Na₂OsS₄ (space group P-62m, hexagonal) by PBE -> theoretical density 4.195 g/cm3, average nearest-neighbor distance ⟨d_NN⟩ 2.506 Å, cell length a 11.80 Å, c-axis length 3.590 Å, average first-shell bond length around the S site 2.370 Å
rock-salt scandium phosphide by PBE -> theoretical density 3.358 g/cm3, average nearest-neighbor distance ⟨d_NN⟩ 2.658 Å, cell length a 5.316 Å, P-site bond length averaged over the 6 nearest neighbours 2.658 Å; vs experiment: density 3.365 g/cm³ (NaCl type, powder, x-ray density), a = 5.312 Å (X-ray diffraction)
VSiC₂ (space group P3m1, trigonal) by PBE -> theoretical density 3.877 g/cm3, average nearest-neighbor distance ⟨d_NN⟩ 1.910 Å, cell length a 3.127 Å, c-axis length 10.43 Å, V-site bond length averaged over the 4 nearest neighbours 1.954 Å
Co₂PBr (space group P3m1, trigonal) by rev-vdW-DF2 -> theoretical density 5.255 g/cm3, average nearest-neighbor distance ⟨d_NN⟩ 2.227 Å, cell length a 3.499 Å, c-axis length 6.816 Å, average first-shell bond length around the Co site 2.152 Å
Pb₂SnTiS₆ (space group Amm2, orthorhombic), at 2 GPa by PBEsol -> theoretical density 5.622 g/cm3, average nearest-neighbor distance ⟨d_NN⟩ 2.404 Å, minimum distance from Ti to its nearest neighbors 2.238 Å, largest Ti–ligand distance in the first coordination shell 2.366 Å, change in cell volume -16.07 %
Ca2NH (space group P-3m1) by PBEsol -> theoretical density 2.501 g/cm3, average nearest-neighbor distance ⟨d_NN⟩ 2.445 Å, cell length a 3.465 Å, c-axis length 6.076 Å, H-site bond length averaged over the 6 nearest neighbours 2.668 Å
Cu₂PbSiSe₄ (space group I-4, tetragonal) by PBE -> theoretical density 5.547 g/cm3, average nearest-neighbor distance ⟨d_NN⟩ 2.454 Å, cell length a 5.818 Å, c-axis length 12.00 Å, Si-site bond length averaged over the 4 nearest neighbours 2.342 Å
Pb₂HfTiO₆ (space group P4mm, tetragonal) by PBEsol -> theoretical density 9.215 g/cm3, average nearest-neighbor distance ⟨d_NN⟩ 2.045 Å, cell length a 5.630 Å, c-axis length 4.188 Å, Hf-site bond length averaged over the 6 nearest neighbours 2.075 Å
Nb₃SnS₈ (space group R3m, rhombohedral) by PBE+D3(BJ) -> theoretical density 4.634 g/cm3, average nearest-neighbor distance ⟨d_NN⟩ 2.475 Å, cell length a 6.773 Å, c-axis length 17.69 Å, Sn-site bond length averaged over the 6 nearest neighbours 2.609 Å
SnSSe (space group P-3m1, trigonal) by r2SCAN+D3(BJ) -> theoretical density 5.170 g/cm3, average nearest-neighbor distance ⟨d_NN⟩ 2.641 Å, cell length a 3.743 Å, Sn-site bond length averaged over the 6 nearest neighbours 2.641 Å; vs experiment: a = 3.723 Å (CdI2 type (C6))
SnCu (space group P4/mmm, tetragonal) by PBE -> theoretical density 7.928 g/cm3, average nearest-neighbor distance ⟨d_NN⟩ 2.929 Å, cell length a 3.214 Å, c-axis length 3.695 Å, Sn-site bond length averaged over the 12 nearest neighbours 3.024 Å
gray tin (tin) by PBEsol -> theoretical density 5.660 g/cm3, average nearest-neighbor distance ⟨d_NN⟩ 2.828 Å, cell length a 6.531 Å, Sn-site bond length averaged over the 4 nearest neighbours 2.828 Å; vs experiment: density 5769 kg/m³ (α (grey tin), cubic), a = 6.47 Å (alpha, 286 K)